At the LDA level, Co3Al3Si4 (Im-3m, cubic) shows a density of states within about 0.4 eV of the Fermi energy of 0.290 states/eV per atom.
According to r²SCAN, Ga8RhSe7 (P-3m1, trigonal) (far pair) (remark: doubtful: it includes the strain energy of another functional's geometry) has an E_int of the pair (< 0 for attraction) of -1.151 eV.
According to r²SCAN, a neutral Rh vacancy defect in Mg2Rh (I4/mmm, tetragonal) (27-atom cell) has a density of states within about 0.4 eV of the Fermi energy of 0.339 states/eV per atom.
At the HSE level, a BaFeP(100) slab (P4/nmm, tetragonal) (5.7 Å film) shows a density of states within about 0.2 eV of the Fermi energy of 0.400 states/eV per atom, a spin polarization near EF of -30.55 % and a maximum atom-resolved spin moment of 3.168 Bohr magnetons.
At the HSE level, P replacing O (next to 2 Ge) in Ba2CuGe2O7 (P-421m, tetragonal) (1 in 28) (remark: doubtful) shows a calculated largest eigenvalue gap in the neighborhood of the Fermi level of 2.124 eV.
According to GGA-PBEsol, a neutral In vacancy in ScCuIn (P63/mmc) (36-atom cell) has a density of states within about 0.4 eV of the Fermi energy of 0.691 states/eV per atom.
At the MS-PBEl level, a neutral Ir-on-Ni antisite in IrNiCu2Al4 (Cmm2) (32-atom cell, from the pure elements) (remark: doubtful: it includes the strain energy of another functional's geometry) shows an E_form of -1.24 eV.
According to HISS, an Y3Se2(10-11) slab (R-3c, rhombohedral) (8.5 Å film) has a calculated energy band gap of 0.00 eV.
At the rVV10 level, Hf2PSe2 (R-3m, rhombohedral) shows an average volume per atom of 22.5 Å3/atom.
At the r²SCAN level, an InBN2(110) slab (I-42d, tetragonal) (6.3 Å film) shows a surface energy per unit area of 1.24 J/m^2.
At the HSE level, Hf replacing Nb in lithium niobate (LiNbO3) (Pm, monoclinic) (1 in 6) (remark: doubtful) shows a calculated largest eigenvalue gap in the neighborhood of the Fermi level of 2.353 eV. In experiments on undoped LiNbO3 (R3c), the band gap is 4.09 eV (UV absorption edge).
According to HSE, a NiAu4Cu5(110) slab (P4/mmm, tetragonal) (7.9 Å film) has a calculated energy band gap of 0.00 eV.
According to HSE, Mn replacing Cr in chromium pentafluoride (CrF5) (Pbcm, orthorhombic) (1 in 4) (remark: doubtful) has a calculated largest eigenvalue gap in the neighborhood of the Fermi level of 1.782 eV.
At the r2SCANh level, neutral antisite Zr on the Hf sublattice in HfZrS2Se2 (P21/m, monoclinic) (24-atom cell) shows a calculated largest eigenvalue gap in the neighborhood of the Fermi level of 1.430 eV and a calculated energy of the lowest unoccupied state relative to the highest occupied state of 1.430 eV.
According to r²SCAN, CoIr3Sb4P4 (P1, triclinic) has an average volume per atom of 18.1 Å3/atom.
According to GGA-PBEsol, Fe2Pt2PdNi (Cm, monoclinic) has an incompressibility of 222 GPa.
According to GGA-PBEsol, Ti4FeNi (P4/mmm, tetragonal) (remark: without LO-TO splitting) has a maximum zone-center phonon frequency (no LO-TO splitting) of 337 cm-1.
According to r²SCAN, a Fe4Rh5Zn(110) slab (P4/mmm, tetragonal) (8.4 Å film) has a surface energy per unit area of 2.14 J/m^2.
According to LDA, a Ga3AlN4(010) slab (Cm, monoclinic) (6.3 Å film) has a CBM depth below vacuum of 4.11 eV.
According to r2SCAN+D3(BJ), an AuBiO2(110) slab (P21/m, monoclinic) (9.2 Å film) has a CBM depth below vacuum of 4.21 eV.
At the r2SCAN+D3(BJ) level, a neutral Se vacancy defect (next to 1 Sn and 2 Ta) in TaSn3S4Se4 (P2/m, monoclinic) (24-atom cell) shows a density of states within about 0.4 eV of the Fermi energy of 0.185 states/eV per atom.
According to LDA, Ga replacing Cd in Ba2CdSe3 (Pnma, orthorhombic) (1 in 8) (remark: doubtful: it includes the strain energy of another functional's geometry) has a ΔE_sub of 0.52 eV.
At the r2SCAN+rVV10+SOC level, neutral antisite Zr on the Ta sublattice in HfZrTa2Ge2 (I4mm, tetragonal) (30-atom cell, from the pure elements) (remark: doubtful: it includes the strain energy of another functional's geometry) shows an E_form of 0.12 eV.
According to optPBE-vdW, a PdNi4Cu4(001) slab (I4/mmm, tetragonal) (7.1 Å film) has an E_vac − EF of 4.99 eV.